DFT results

Q: What does r²SCAN+D4 give for InGa2N2As (P3m1) (at 10 GPa)?
A: The average volume per atom is 14.9 Å³/atom.

Task: estimate the PBEsol result for Cs3TaO8 (I-42m, No. 121).
Answer: average volume per atom 18.6 Å³/atom

Q: What does HSE06 give for YCuMnGe2 (I-4m2, No. 119) (+0.75% [110] uniaxial strain)?
A: The average volume per atom is 18.0 Å³/atom.

Q: What does optPBE-vdW give for HfV2Rh9 (P-3m1, No. 164)?
A: The average volume per atom is 14.4 Å³/atom.

Task: estimate the optB88-vdW result for TiSe2 (P63mc, No. 186).
Answer: average volume per atom 22.5 Å³/atom
Experiment gives TiSe2 (P-3m1) a volume of 21.80 Å³/atom (diffraction).

Task: estimate the rVV10 result for Bi2Sb2SeSTe4 (P2/m).
Answer: average volume per atom 32.5 Å³/atom

Task: estimate the LDA result for Pd3Au (Cmmm).
Answer: average volume per atom 14.8 Å³/atom

Q: What does r²SCAN+SOC give for MgLaAgSi2 (F222, No. 22)?
A: The average volume per atom is 20.4 Å³/atom.

Q: What does PBEsol give for Zn2SiGePAs3 (P1)?
A: The average volume per atom is 21.1 Å³/atom.

Q: What does rev-vdW-DF2 give for ordered W0.5Mo0.5S1.5Se0.5 (P3m1, No. 156) (at 4 gigapascals)?
A: The average volume per atom is 17.4 Å³/atom.

Q: What does PBEsol give for rock-salt YN (Fm-3m, No. 225) (+1.5% (001) biaxial strain)?
A: The average volume per atom is 14.6 Å³/atom.
Experiment gives unstrained YN (Fm-3m) a volume of 14.50 Å³/atom (diffraction).

Task: estimate the r²SCAN-L result for CaPbCl4 (P4/mmm, No. 123).
Answer: average volume per atom 26.5 Å³/atom

Task: estimate the PET-OMAD-S (machine-learned potential) result for GeHfO3 (R3m, No. 160).
Answer: average volume per atom 13.8 Å³/atom

Q: What does r²SCAN+rVV10 give for ScCu5 (P6/mmm, No. 191)?
A: The average volume per atom is 13.6 Å³/atom.

Q: What does LDA give for ordered Cd0.5Hg0.5O (Pmmn, No. 59)?
A: The average volume per atom is 13.1 Å³/atom.
In experiments on Cd0.5Hg0.5O (C2/m), the volume is 15.04 Å³/atom (diffraction).

Q: What does LDA give for CaBe5As4 (P-3m1, No. 164)?
A: The average volume per atom is 15.0 Å³/atom.

Task: estimate the HSE06 result for CaHOBr (P63mc, No. 186).
Answer: average volume per atom 17.6 Å³/atom

Task: estimate the r2SCAN result for Pd3Cd (Pm-3m, No. 221).
Answer: average volume per atom 15.8 Å³/atom

Q: What does PBEsol give for K2CaTe2 (Ibam, No. 72)?
A: The average volume per atom is 41.7 Å³/atom.

Q: What does PBEsol give for CdP2 (I4122)?
A: The average volume per atom is 21.7 Å³/atom.
In the lab, CdP2 (Pna21) shows a volume of 23.07 Å³/atom (diffraction).

Q: What does PET-OMat-S (machine-learned potential) give for ordered TiTa0.5Nb0.5Cu4 (C2/m, No. 12)?
A: The average volume per atom is 13.6 Å³/atom.

Q: What does MACE-MPA-0 (machine-learned potential) give for Fe4GaZn (P-1, No. 2)?
A: The average volume per atom is 12.6 Å³/atom.

Q: What does r2SCAN give for Pt4Pd3In (I4/mmm, No. 139)?
A: The average volume per atom is 15.6 Å³/atom.

Q: What does r2SCAN give for cubic antiperovskite Ca3GeO (Pm-3m, No. 221)?
A: The average volume per atom is 20.8 Å³/atom.
Experimentally, Ca3GeO (Pm-3m) has a volume of 21.14 Å³/atom (diffraction).